formula, symmetry, system, functional, remark, result, observed
NiPt intermetallic, "Amm2, no. 38", -0.5% uniaxial strain parallel to [001], WC, -, theoretical VBM–CBM gap 0.0 eV, "unstrained Pt0.5Ni0.5 (alloy, disordered fcc, Fm-3m): band gap 0 eV (a metal, no gap)"
C22H24S2, P-1, -, SCC-DFTB+LJ (tight binding), -, theoretical VBM–CBM gap 2.8 eV, -
chalcopyrite copper indium telluride, -, -, hybrid DFT (HSE06), -, theoretical VBM–CBM gap 1.0 eV, band gap 1.06 eV
SrHfSb2 (strontium hafnium antimonide), "R-3m, no. 166", -, revTPSS, -, theoretical VBM–CBM gap 0.0 eV, -
Au3Ni4 intermetallic, "C2/m, no. 12", NSP calculation, DFT (PBEsol), -, theoretical VBM–CBM gap 0.0 eV, -
diiron carbide, "I4/mcm, no. 140", external pressure of 4 GPa, BLYP, -, mean density of states in a window of roughly ±0.2 eV centred on EF 0.803 states/eV per atom; spin polarisation of the electronic states near the Fermi level -34.82 %; largest on-site spin moment 1.728 μ_B, -
NiPd3Au3Al, C222, -, EAM (force field), doubtful: it relaxed to a cell whose proportions differ from the given one's by over 8%, bulk modulus B0 158 GPa, -
SnTi3C2Se2, "P3m1, no. 156", -, DFT (r2SCAN), -, mean density of states in a window of roughly ±0.2 eV centred on EF 0.370 states/eV per atom, -
Cr5Mo4Fe intermetallic, "P4/mmm, no. 123", -, DFT (r2SCAN), doubtful, mean density of states in a window of roughly ±0.2 eV centred on EF 0.658 states/eV per atom; spin polarisation of the electronic states near the Fermi level 30.97 %; largest on-site spin moment 2.591 μ_B, -
Cs2TlRhF6 (cesium thallium rhodium fluoride), "Fm-3m, no. 225", -, DD-r2SCANH, -, theoretical lowest direct bandgap 6.444 eV; median ħω of optical transitions 15.08 eV, -
Sc4PtAg3 intermetallic, "P4/mmm, no. 123", -, rev-vdW-DF2, doubtful: it includes the strain energy of another functional's geometry, formation energy -0.5 eV atom⁻¹, -
LaSF, P4/nmm, +1% biaxial strain in the (001) plane, DFT (PBEsol), -, unit-cell parameter a 4.045 angstrom; c 6.831 angstrom; ρ 5.645 g cm⁻³; mean nearest-neighbour (NN) spacing 2.668 angstrom; shortest La–X distance (X in the first shell) 2.562 angstrom; d_max from La to its first coordination shell 2.562 angstrom, "unstrained LaSF (PbFCl type, P4/nmm): a = 4.01 Å (X-ray powder diffraction); unstrained LaSF (tetragonal PbFCl type, P4/nmm): density 5.581 g/cm³ (X-ray density)"
VMoS2Se2, "R3m, no. 160", "(0001) biaxial strain, ε = -2.4%", r2SCAN+D3(BJ), -, strain perpendicular to the (0001) plane 1.246 %, -
PbSi4, Imm2, -, DFT (r2SCAN), -, mean atomic volume 23 Å³/atom, -
monoclinic AgCNS, -, -, N12-SX, -, theoretical lowest direct bandgap 3.731 eV, -
CaScSb2, I4/mmm, +2.4% biaxial strain in the (001) plane, DFT (PBEsol), -, mean atomic volume 28 Å³/atom, -
Sc2SeTe2, "R3m, no. 160", "under biaxial strain of +2.4% in the (0001) plane, other dimensions fixed", hybrid DFT (HSE06), -, theoretical VBM–CBM gap 1.3 eV, -
HfTaGe, I4/mmm, -, DFT (PBEsol), -, lowest Γ-point phonon frequency excluding acoustic modes (imaginary reported as negative) 91.09 cm-1, -
C15H10O2, "P-1, no. 2", -, HSE06+D3, -, theoretical VBM–CBM gap 2.6 eV, -
LiScZr2O6 (lithium scandium zirconium oxide), "R3, no. 146", -, SevenNet-0+D3(BJ) (machine-learned potential), -, "C44 66.96 GPa; VRH Poisson's ratio 0.283; longitudinal wave velocity of the polycrystalline aggregate 6.746 km s⁻¹; speed of sound (shear waves, polycrystal) 3.714 km s⁻¹; Debye temperature derived from elastic moduli 537.7 K", -
PtSSe, "P3m1, no. 156", "uniaxial [11-20] strain of +1%, laterally clamped", r2SCAN+D3(BJ), -, energy difference ΔE with respect to the unstrained lattice 1.131 meV/atom; uniaxial stress (tension positive) 1.898 GPa, -
CdNi2Al, P4/mmm, -, r2SCAN+rVV10, -, mean atomic volume 13 Å³/atom, -
SrBi2O6 (strontium bismuth oxide), "P-31m, no. 162", -, MACE-MPA-0+D3(BJ) (machine-learned potential), -, mean atomic volume 16 Å³/atom, volume 15.77 Å³/atom (diffraction)
ScMnPt2 intermetallic, "P4/mmm, no. 123", "(001) biaxial strain, ε = -1.2%", DFT (PBEsol), -, mean atomic volume 15 Å³/atom, -
BaMgSeSO8, "R3, no. 146", -, CHGNet 0.3.0 (machine-learned potential), -, mean atomic volume 14 Å³/atom, -
manganese disilicide, "Fm-3m, no. 225", -, DFT (PBEsol), without LO-TO splitting, ω_max(Γ) 330 cm-1, -
ordered Cd0.5Zn0.5Te, "Amm2, no. 38", -, OFR2, -, theoretical VBM–CBM gap 0.0 eV, -
Na2Cu2CrTe4, C2/m, -, PET-OMat-S (machine-learned potential), -, lowest Γ-point phonon frequency excluding acoustic modes (imaginary reported as negative) 54.87 cm-1, -
MgZnHg2SeTe3, Amm2, -, DFT (PBEsol), -, mean atomic volume 31 Å³/atom, -
Rb5AgO2Te, "P4/mmm, no. 123", -, MACE-MPA-0 (machine-learned potential), without LO-TO splitting, ω_max(Γ) 504 cm-1, -
MoPt2 intermetallic, "Immm, no. 71", "(010) biaxial strain, ε = +1%", SevenNet-l3i5 (machine-learned potential), -, mean atomic volume 16 Å³/atom, unstrained MoPt2 (Immm): volume 15.06 Å³/atom (diffraction)
FrK2NbO4, I-42m, +3% shear strain between [110] and [001], DFT (PBEsol), -, directional harmonic mean hole mass ⟨1/mh*⟩⁻¹ 2.675 m0; energy difference ΔE with respect to the unstrained lattice 0.683 meV/atom; shearing stress 0.363 GPa, -